LiInO2 in No. 166 / an optimally tuned hybrid with spin-orbit coupling / calculated energy gap 4.74 eV [experimental value: LiInO2 (I41/amd): optical gap = 4.0 eV (from a Tauc plot, at an unstated temperature, by diffuse reflectance, on a powder)]
antifluorite Li2O / HSEsol / calculated energy gap 6.58 eV [experimental value: band gap = 8.0 eV]